compound & space group & system & method & remark & result & lab value \\
\hline
AuRbCs$_{3}$I$_{2}$Cl & Pm & - & PBEsol & - & atomic volume 47.4 Å³ per atom & - \\
MgLi$_{2}$GeTe$_{4}$ & I$\bar{4}$ & - & PBEsol & - & wavenumber of the lowest-lying optical phonon at the Brillouin zone centre (negative if imaginary) 35.29 cm⁻¹; orientationally averaged electronic relative permittivity ε$_{r}$,∞ 7.135; directionally averaged long-wavelength refractive index 2.671 & - \\
Ir (iridium) & - & +0.8% uniaxial strain parallel to [110] & HSE06 & - & theoretical band gap 0.00 eV & unstrained Ir (Fm-3m): band gap = 0 eV (a metal, no gap) \\
Mg2PbGeP2As2 & C2 & - & vdW-DF2 & - & Hill-averaged shear modulus G$_{H}$ 22.77 GPa; Young's modulus (Voigt–Reuss–Hill average) 58.02 GPa; highest zone-center phonon frequency of the computed cell 322.1 cm⁻¹; Poisson's ratio (Voigt–Reuss–Hill average) 0.274; longitudinal wave speed c$_{L}$ in a polycrystal 4.268 km s⁻¹; transverse elastic wave velocity in the polycrystal 2.381 km s⁻¹ & - \\
ordered Ba$_{2}$Si$_{0.5}$Ge$_{0.5}$S$_{2}$Se$_{2}$ & Pm & +1.5% uniaxial strain parallel to [010] & optPBE-vdW & - & theoretical minimum direct energy gap 2.180 eV & - \\
ordered K$_{0.5}$Na$_{0.5}$AgC$_{2}$N$_{2}$ & P2/m & - & LDA & - & orientationally averaged electronic relative permittivity ε$_{r}$,∞ 2.764; directionally averaged long-wavelength refractive index 1.663 & - \\
CdGaAlSSe3 & P1 & - & PBEsol & - & formation energy from the elements -0.72 eV per atom & - \\
VRb$_{2}$Br$_{4}$I$_{2}$ & C2/m & - & PBEsol & without LO-TO splitting & top zone-centre optical mode 246 cm⁻¹ & - \\
InBPSb & Pmm2 & - & SG4 & - & atomic volume 20.2 Å³ per atom & - \\
ZrNi2Cu & P4/mmm & - & LDA & doubtful: it includes the strain energy of another functional's geometry & formation energy from the elements -0.25 eV per atom & - \\
Ga$_{2}$AlP$_{2}$Sb & Cm & biaxially strained by +2% in the (100) plane, cell otherwise fixed & r2SCAN & doubtful & orientationally averaged electronic relative permittivity ε$_{r}$,∞ 10.52; directionally averaged long-wavelength refractive index 3.243 & - \\
Li3Ga & Fm-3m & -1.2% biaxial strain in the (110) plane & HSE06 & - & density of states within about 0.2 eV of the Fermi energy 0.336 states/eV per atom; average v$_{F}$ 9.539 10⁵ m/s; strain-induced change in total energy 0.693 meV/atom; mean in-plane stress σ$_{∥}$ (positive = tensile) -0.772 GPa & - \\